Calculated properties

## ScMgPt2Al in I-4m2
LDA results
formation energy from the elements: -0.8 eV/atom

## tetragonal PbTiO3 in P4mm
rMS-RPBEl results
mean atomic volume: 14 Å³ per atom
expt.: volume = 12.63 Å³/atom (diffraction)

## NaH4WNS4 in I-4
r²SCAN+D3(BJ) results
hole conductivity effective mass (directional harmonic mean): 1.279 m0

## RuGa2 in Fddd, at 3 gigapascals
PBEsol+DMFT results
calculated electronic band gap: 0.0 eV
expt.: RuGa2 (Fddd) at ambient pressure: band gap = 0.42 eV

## Re2N in P63/mmc
PBEsol results
DOS within ~0.2 eV of EF: 0.371 states/eV per atom

## ordered MgAl0.5In1.5O4 in R-3m
MACE-MPA-0 (machine-learned potential) results
mean atomic volume: 12 Å³ per atom

## Sc2NiSb in Amm2
r²SCAN+rVV10 results
mean atomic volume: 20 Å³ per atom

## NaSnI3 in Cmc21
rVV10 results
calculated electronic band gap: 2.0 eV

## Ba3SSe2 in P-3m1
LDA results
average electron effective mass: 0.42 m0

## NbTiMo4 in P3m1
PBEsol results
remark: without LO-TO splitting
highest phonon wavenumber at q = 0 (without LO–TO splitting): 293 1/cm

## Ti4PAsBiSb in P2/m
HSE06 results
formation energy from the elements: -0.7 eV/atom

## SnSi3 in Cm, on the lattice of GeSi3
r²SCAN results
remark: without LO-TO splitting
highest phonon wavenumber at q = 0 (without LO–TO splitting): 568 1/cm